DFT results

Task: estimate the PBE result for TaSbO5 (Cmmm).
Answer: average volume per atom 14 Å³/atom

Task: estimate the PET-OMAD-S (machine-learned potential) result for MgAg₆Cl₈ (Fm3̄m, cubic).
Answer: average volume per atom 21 Å³/atom

Q: What does PBE+U give for Cs5Mn2FeO6 (I-42d)?
A: The average volume per atom is 24 Å³/atom.

Q: What does SCAN give for K2Te (Fm-3m)?
A: The average volume per atom is 45 Å³/atom.
In the lab, it shows a volume of 45.15 Å³/atom (diffraction).